Calculated properties

Task: estimate the TM result for Y₂ScIn₂ in Immm.
Answer: average DOS within approximately ±0.2 eV of the Fermi level 1.099 states/eV per atom

Task: estimate the MS-B86bl result for NaICl₂ in C2/c.
Answer: mean atomic volume 35.8 Å³ per atom

Task: estimate the GGA-PBEsol result for MgNi₂Ga in P4/mmm.
Answer: ΔHf -0.32 eV atom⁻¹

Task: estimate the MACE-MPA-0 (machine-learned potential) result for Ag₃Cd₂BiO₆ in C2/m.
Answer: incompressibility 83 GPa

Q: What does vdW-DF-cx give for V₄C₃ in Cmmm?
A: The average DOS within approximately ±0.2 eV of the Fermi level is 0.603 states/eV per atom.

Q: What does GGA-PBEsol give for Zr₂TiPt in P4/mmm?
A: The incompressibility is 141 GPa.

In experiments on ScCo2Sn (Fm-3m) at ambient pressure, the ordered moment is 0.55 μB (for Co, magnetization at 5 K).
Q: What does r²SCAN give for ScCo₂Sn in Fm3̄m (at 10 GPa)?
A: The average DOS within approximately ±0.2 eV of the Fermi level is 0.338 states/eV per atom, the average electron speed at the Fermi level is 4.862 10⁵ m/s, the spin polarization near the Fermi level is 58.27 % and the maximum local spin moment is 0.807 Bohr magnetons.

Task: estimate the HSE result for Be2CdZn3Te6 in P3m1.
Answer: calculated lowest direct band-gap energy E_dir 2.228 eV and orientationally averaged effective hole mass (harmonic average) 0.395 m0

Q: What does GGA-PBEsol give for B19 TiPd in Pmma?
A: The minimum optical phonon frequency ω_min at the Γ point (imaginary modes negative) is 79.24 cm⁻¹.

Q: What does HSE06+D3 give for Y₂CBr₂ in R3̄m?
A: The calculated lowest direct band-gap energy E_dir is 1.706 eV.

Task: estimate the GGA-PBEsol result for Ca₄Ag₃AuAs₄ in Imm2 (remark: without LO-TO splitting).
Answer: highest-frequency Γ mode without LO–TO splitting 230 cm⁻¹

Task: estimate the r²SCAN result for ordered MoGe₀.₂₅Si₁.₇₅ in Pmm2.
Answer: density 6.661 g/cc, mean nearest-neighbour distance 2.585 Å, a 3.217 Å, unit cell dimension b 6.437 Å, length of lattice vector c 7.862 Å and mean bond length between the Mo site and its 10 nearest neighbours 2.621 Å